First-principles data

| compound | space group | method | remark | bulk modulus [GPa] | experiment |
|---|---|---|---|---|---|
| LaGaTeSe | Pm | PET-MAD-S 1.6+D3(BJ) (machine-learned potential) | - | 53 | - |
| yttrium indium selenide (Y$_4$InSe$_3$) | I4/mmm | DFT-HSE06 | - | 70 | - |
| GaAlB$_2$P$_4$ | Cm | PET-OMat-S (machine-learned potential) | - | 109 | - |
| Y$_2$Au$_2$SiGe | Cm | DFT-r2SCAN | - | 96 | - |
| intermetallic Pt$_4$CuAl$_3$ | Fmmm | DFT-PBEsol | doubtful: it relaxed to a cell whose proportions differ from the given one's by over 8% | 212 | - |
| Sn$_4$GeTe$_5$ | R-3m | DFT-PBEsol | - | 49 | Sn0.8Ge0.2Te (alloy, Fm-3m): bulk modulus 36.89 GPa (diamond-anvil synchrotron X-ray diffraction at room temperature) |
| yttrium silver tin sulfide (YAgSn$_2$S$_4$) | P2/m | DFT-r2SCAN | - | 67 | - |
| TaGeSb | P4/nmm | PET-OMAD-S (machine-learned potential) | - | 132 | - |
| L12 FeNi3 | Pm-3m | DFT-PBEsol | - | 223 | - |
| intermetallic Hf$_2$CuZn$_6$ | P-3m1 | DFT-PBEsol | - | 119 | - |
| intermetallic Co$_8$PdPtNi$_4$ | Pm | EAM (force field) | - | 179 | - |
| Cd$_4$ZnS$_4$Te | I-4m2 | PET-OMat-S (machine-learned potential) | - | 51 | - |
| intermetallic Ca$_6$CuPd$_2$Au$_3$ | Cmmm | DFT-r2SCAN | - | 54 | - |
| intermetallic Y$_3$Pd$_3$Ag$_2$ | P6$_3$/mcm | PET-OMAD-S (machine-learned potential) | - | 75 | - |
| Cd$_4$SeSPo$_2$ | I-4 | PET-MAD-S 1.6 (machine-learned potential) | - | 43 | - |
| intermetallic Co$_4$Pd$_3$ | Immm | PET-OMat-S (machine-learned potential) | - | 168 | - |
| La$_2$Cu$_2$GeSn | P-6m2 | PET-MAD-S 1.6 (machine-learned potential) | - | 67 | - |
| intermetallic Hf$_2$Ni$_2$GaBi | I-42d | SevenNet-l3i5 (machine-learned potential) | - | 130 | - |
| intermetallic ScNbCo$_2$ | P4/mmm | DFT-PBEsol | - | 133 | - |
| intermetallic Zr$_3$Ir$_2$RhAl$_3$ | P-62m | DFT-PBEsol | - | 172 | - |
| Cu$_2$HgSiTe$_2$S$_2$ | Fmm2 | PET-OMAD-S (machine-learned potential) | - | 60 | - |
| Nb8Fe | Fmmm | DFT-PBEsol | - | 192 | - |
| Sc2AsO | R-3m | SevenNet-0 (machine-learned potential) | doubtful: it relaxed to a cell whose proportions differ from the given one's by over 8% | 116 | - |
| cadmium mercury zinc telluride (CdHg$_2$Zn$_3$Te$_6$) | P31m | DFT-PBEsol | - | 45 | - |
| intermetallic W$_3$IrPtAl$_3$ | P3 | PET-OMAD-S (machine-learned potential) | - | 225 | - |
| Ti2CoIrAs2 | P-4m2 | DFT-r2SCAN | - | 180 | - |
| AuSn2Sb | R-3m | PET-OMat-S (machine-learned potential) | - | 56 | - |
| intermetallic Fe$_3$Co$_2$ | I4/mmm | MACE-MPA-0 (machine-learned potential) | - | 213 | - |
| Al4PAsSb2 | Amm2 | PET-OMat-S (machine-learned potential) | - | 59 | - |
| cesium lithium iron chloride (Cs$_2$LiFeCl$_6$) | Fm-3m | PET-OMat-S (machine-learned potential) | not the ground state | 22 | - |
| intermetallic Rh$_3$Sn | Fmmm | DFT-HSE06 | - | 232 | - |
| Ti$_2$CO | P4/mmm | MACE-MPA-0 (machine-learned potential) | - | 275 | - |